Computed values

DFT-r2SCAN gives AgCl4Cu3 (I-42m) (-0.8% biaxial strain in the (001) plane) (remark: without LO-TO splitting) a highest phonon wavenumber at q = 0 (without LO–TO splitting) of 244 1/cm. PET-OMAD-S (machine-learned potential) predicts that Ga2Ge (C2/m) (remark: without LO-TO splitting) has a highest phonon wavenumber at q = 0 (without LO–TO splitting) of 135 1/cm. MACE-MPA-0 (machine-learned potential) predicts that Al3CoNiRu (P4mm) (+2% biaxial strain in the (110) plane, other dimensions held) (remark: without LO-TO splitting) has a highest phonon wavenumber at q = 0 (without LO–TO splitting) of 309 1/cm. DFT-PBEsol gives AgAuCdS4Si (I-4) (remark: without LO-TO splitting) a highest phonon wavenumber at q = 0 (without LO–TO splitting) of 486 1/cm. DFT-PBEsol predicts that BrCoO6Sr (P312) (on the lattice of SrCoO6I) (remark: without LO-TO splitting) has a highest phonon wavenumber at q = 0 (without LO–TO splitting) of 670 1/cm. Experimentally, CuO2Sr (Cmcm) has a highest zone-centre phonon of 580 cm⁻¹ (single crystal, polarized far-infrared reflectivity fit). DFT-r2SCAN gives orthorhombic CuO2Sr (remark: without LO-TO splitting) a highest phonon wavenumber at q = 0 (without LO–TO splitting) of 578 1/cm. DFT-PBEsol predicts that CdIn6Y3Zn2 (C2/m) (+1% uniaxial strain along [010]) (remark: without LO-TO splitting) has a highest phonon wavenumber at q = 0 (without LO–TO splitting) of 190 1/cm. BEEF-vdW predicts that gamma AlTi (-3% uniaxial strain along [001]) (remark: without LO-TO splitting) has a highest phonon wavenumber at q = 0 (without LO–TO splitting) of 324 1/cm. DFT-r2SCAN predicts that AgCuF6 (P312) (+2.4% shear strain between [11-20] and [1-100]) (remark: without LO-TO splitting) has a highest phonon wavenumber at q = 0 (without LO–TO splitting) of 490 1/cm. DFT-PBEsol gives kotulskite (PdTe) (-2.25% uniaxial strain along [0001], other dimensions held) (remark: without LO-TO splitting) a highest phonon wavenumber at q = 0 (without LO–TO splitting) of 212 1/cm. DFT-PBEsol gives AuLuS3Sr (Cmcm) (remark: without LO-TO splitting) a highest phonon wavenumber at q = 0 (without LO–TO splitting) of 313 1/cm. MACE-MPA-0 (machine-learned potential) predicts that Pd2SrZn (R-3m) (remark: without LO-TO splitting) has a highest phonon wavenumber at q = 0 (without LO–TO splitting) of 170 1/cm. DFT-r2SCAN gives Ga4PAsSb2 (I-4) (remark: without LO-TO splitting) a highest phonon wavenumber at q = 0 (without LO–TO splitting) of 341 1/cm. DFT-r2SCAN gives In3PSb2 (P3m1) (remark: without LO-TO splitting) a highest phonon wavenumber at q = 0 (without LO–TO splitting) of 312 1/cm. PET-OMat-S (machine-learned potential) gives ScNb2Si (P4/mmm) (remark: without LO-TO splitting) a highest phonon wavenumber at q = 0 (without LO–TO splitting) of 338 1/cm. DFT-HSE06 gives Bi2S3 (P21/m) (remark: doubtful: it relaxed to a cell whose proportions differ from the given one's by over 8%; without LO-TO splitting) a highest phonon wavenumber at q = 0 (without LO–TO splitting) of 296 1/cm. DFT-r2SCAN gives Au2HgTe2 (Pmmn) (remark: without LO-TO splitting) a highest phonon wavenumber at q = 0 (without LO–TO splitting) of 144 1/cm. DFT-PBEsol predicts that Ga2Ru3Sr (P6/mmm) (remark: without LO-TO splitting) has a highest phonon wavenumber at q = 0 (without LO–TO splitting) of 280 1/cm. DFT-PBEsol gives Ni5Zr (Cmmm) (remark: without LO-TO splitting) a highest phonon wavenumber at q = 0 (without LO–TO splitting) of 266 1/cm. DFT-r2SCAN gives SrCa5P3At3 (Cm) (at 1.5 GPa) (remark: without LO-TO splitting) a highest phonon wavenumber at q = 0 (without LO–TO splitting) of 279 1/cm. DFT-r2SCAN predicts that La2Tl2SSe3 (P3m1) (on the lattice of Y2Tl2SSe3) (remark: without LO-TO splitting) has a highest phonon wavenumber at q = 0 (without LO–TO splitting) of 262 1/cm. HSEsol predicts that MoNb5 (Cmmm) (remark: doubtful: differences from other cells or methods may come from unequal k-meshes, smearings or other settings; without LO-TO splitting) has a highest phonon wavenumber at q = 0 (without LO–TO splitting) of 250 1/cm. DFT-PBEsol predicts that BaPbF6 (R-3) (+4.5% shear strain between [1-100] and [0001]) (remark: without LO-TO splitting) has a highest phonon wavenumber at q = 0 (without LO–TO splitting) of 498 1/cm. rVV10 gives SiTe3Tl (P-31m) (remark: without LO-TO splitting) a highest phonon wavenumber at q = 0 (without LO–TO splitting) of 426 1/cm.